- half-Heusler TiIrAs [F-43m]: AM05 mean electron mass 0.22 m_e
- wurtzite CdO, (101̄0) in-plane biaxial strain of +1.5%: PBEsol volume 16.4 Å³/atom; vs lab value: unstrained CdO (Fm-3m): volume 12.94 Å³/atom (diffraction)
- Sr₃Ti₂ZrO₉ [P3̄m1, No. 164]: CAM-B3LYP lowest optical phonon at the zone centre (negative if imaginary) -51.93 cm⁻¹
- Ga₃Al₃As₂Sb₄ [P3m1, No. 156]: r2SCAN (remark: without LO-TO splitting) top optical phonon 357 cm-1
- AgCu₂Sn₂ [P6̄m2, No. 187]: r2SCAN density of states within about 0.2 eV of the Fermi level 0.348 states/eV per atom
- BaSrAgBi [F4̄3m, No. 216]: evGW0@r²SCAN calculated smallest direct gap 0.807 eV
- BaPbF₆ [R3̄m, No. 166]: PBEsol static permittivity 12.0
- MgCdSe₂ [R3m, No. 160]: r2SCAN energy of formation -1.11 eV/atom
- AgHgInSe₃ [Cm, No. 8]: PBEsol (remark: without LO-TO splitting) top optical phonon 212 cm-1
- YScAsTe [R3m, No. 160]: vdW-DF-C09 energy of formation -1.49 eV/atom
- CuAgHgSiTe₄ [I4̄, No. 82]: LDA shear modulus (Hill average) 19.53 GPa, Young's modulus (Hill average) 52.52 GPa, highest zone-centre vibration of the computed cell 344.6 cm⁻¹, energy of mixing from Cu2HgSiTe4 and Ag2HgSiTe4 in the I-42m structure -1.110 meV/atom, Poisson's ratio (Hill average) 0.344, longitudinal speed of sound in a polycrystal 3.525 km/s
- MgPbSn₂Te₄ [P2/m, No. 10]: HSE06 (remark: doubtful: the gap is so narrow that the bands may be inverted) mean electron mass 0.20 m_e
- CuGaSTe [I2₁2₁2₁, No. 24]: PBEsol volume 22.3 Å³/atom
- Sn3Pb3S2Se4 [C2]: PBEsol (remark: without LO-TO splitting) top optical phonon 200 cm-1
- PbMg₄TeS₂Se₂ [Cm, No. 8]: PBEsol bulk modulus 55 GPa
- NbAu₂ [P6/mmm, No. 191], at 12 GPa: PET-OMAD-S (machine-learned potential) lowest optical phonon at the zone centre (negative if imaginary) 47.53 cm⁻¹
- IrIn₂ [I4/mcm, No. 140]: HSE06 (remark: without LO-TO splitting) top optical phonon 208 cm-1
- Mg3ZnSeTe3 [Cm], -0.75% biaxial strain in the (100) plane: PET-OMAD-S (machine-learned potential) volume 29.9 Å³/atom
- InAl₃P₄ [P3m1, No. 156]: r2SCAN lowest optical phonon at the zone centre (negative if imaginary) 61.09 cm⁻¹
- CdZn₃SeTe₃ [Amm2, No. 38], (010) in-plane biaxial strain of +1%: r2SCAN longest distance from Cd to its first shell of neighbours 2.818 Å, strain normal to the (010) plane -0.743 %
- Na₂MoOBr₅ [I4mm, No. 107]: mBEEF (remark: not the ground state; doubtful: it relaxed to a cell whose proportions differ from the given one's by over 8%) largest spin moment on one atom 0.959 μB
- β-Si₃N₄, uniaxial strain ∥ [0001]: +1%: SG4 volume 10.5 Å³/atom; vs lab value: unstrained Si3N4 (P63/m): volume 10.40 Å³/atom (295 K, diffraction)
- BaLuCuSe₃ [Cmcm, No. 63]: PET-MAD-S 1.6 (machine-learned potential) (remark: without LO-TO splitting) top optical phonon 194 cm-1
- BeZn3S2Se2 [Cmm2], +0.5% biaxial strain in the (001) plane: r2SCAN lattice constant a 7.654 Å, lattice constant b 7.698 Å, lattice constant c 5.368 Å, density 4.486 g/cm³, mean distance to the nearest neighbour 2.258 Å, shortest distance from Be to its first shell of neighbours 2.161 Å